* HfOs in Pm-3m: PW91 volume 17.3 Å³/atom; vs measured: volume = 16.99 Å³/atom (diffraction)